crystal; symmetry; system; functional; remark; result; measured
willemite-II trisilicon tetranitride; -; neutral N vacancy, 28-atom cell; PBE+D3(BJ); -; "computed max. energy gap near E_F 1.860 eV; computed HOMO-LUMO energy gap ΔE_HL 0.000 eV"; undoped Si3N4 (amorphous): band gap 5.0 eV (stoichiometric)
Cd4I3Br3Cl2; -; freestanding sheet; PBE0@PBE; -; computed bandgap energy 4.4 eV; -
ZrTiO4 (zirconium titanate); P2/c; (001) surface plane, 5.1 Å film; GGA-PBEsol; -; surface energy 1.1 J/m^2; -
IrSi (iridium monosilicide); P213; (001) surface plane, 9.5 Å film; PET-MAD-S 1.6 (machine-learned potential); -; surface energy 1.4 J/m^2; -
(110) zinc-blende cadmium(II) telluride surface; -; 4.7 Å film; revPBE+D3(BJ); -; computed minimum direct energy gap 2.017 eV; bulk CdTe (F-43m): band gap 1.44 eV
Ta2NbN3; P-62c; -; GGA-PBEsol; -; volume per atom 11 Å³ per atom; -
SrMg3; P63/mmc; -; r²SCAN; -; ΔE_mix vs. P63/mmc Sr and P63/mmc Mg -5.905 meV per atom; -
Be2YNbSi2; P-3m1; (11-20) surface, 3.7 Å film; r²SCAN; -; D(E) averaged from about 0.2 eV below to about 0.2 eV above E_F 0.758 states/eV per atom; -
Li8ZrO6; R-3; N at the O position, 16.7% N; GGA-PBEsol; -; "net magnetic moment of the simulation cell (spin only) 1 Bohr magnetons; maximum local spin moment 0.503 Bohr magnetons"; -
(001) NiCu surface; C2/m; 12.6 Å film; AM05; -; E_vac − E_F 4.5 eV; -
Ge3N4 (trigermanium tetranitride); I-43d; Bi at the Ge position, 1 in 12; GGA-PBE; doubtful: the moment doesn't fit the electron count, so bands are partly filled on this k-mesh; computed HOMO-LUMO energy gap ΔE_HL 0.000 eV; -
W2S3Se; Cm; -; GGA-PBEsol; -; computed minimum direct energy gap 1.566 eV; -